DFT results

Ba3Pt2AuAs3 (R32, no. 155)
functional: HSE06
calculated band gap: 0.00 eV

B5N4P (I-4, no. 82), uniaxial strain ∥ [001]: +1.6%
functional: SOGGA11-X
calculated band gap: 6.11 eV

TiSTe (P-6m2)
functional: PBEsol+DMFT
calculated band gap: 0.00 eV

LaScO2 (R-3m), at 12 GPa
functional: MGGAC
calculated band gap: 0.00 eV

Cs4AuCl3 (Pm-3m)
functional: N12-SX
calculated band gap: 3.68 eV

Zn4SSe2Te (Amm2, no. 38)
functional: HSE06
calculated band gap: 1.67 eV

LiZrPdGa (F-43m, no. 216), constrained to the LiZrPdAl lattice
functional: mTASK
calculated band gap: 1.32 eV

InAl4P5 (Imm2, no. 44)
functional: HSE06
calculated band gap: 2.10 eV

AgPd5Al4 (P4/mmm, no. 123)
functional: HSE06
calculated band gap: 0.00 eV

AuSn2Bi (C2/m, no. 12)
functional: HISS
calculated band gap: 0.00 eV

WHfMo2S8 (P-6m2, no. 187)
functional: HSE06+D3(BJ)
calculated band gap: 0.00 eV

TiSi2-type RuAl2, uniaxial strain ∥ [010]: -0.75%
functional: evGW0@r2SCAN
calculated band gap: 1.07 eV
observed: unstrained RuAl2 (Fddd): band gap 0.3 eV (polycrystal, 95% dense, Arrhenius fit of resistivity above 500 K)

N (Immm), at 6 GPa
functional: HSE06+D3(BJ)
calculated band gap: 8.20 eV
observed: N2 (Pa-3): optical gap 8.5 eV (film, 6 K, VUV absorption)

MnCo (Pmma, no. 51), (001)-plane biaxial strain: +1%, cell clamped out of plane
functional: HSE06
calculated band gap: 0.00 eV

Ni2SiO4 (Fd-3m), -1.6% biaxial strain in the (110) plane
functional: optB88-vdW
calculated band gap: 0.78 eV

AgIn2AsS2 (I-4m2, no. 119), external pressure of 1 GPa
functional: WC
calculated band gap: 0.00 eV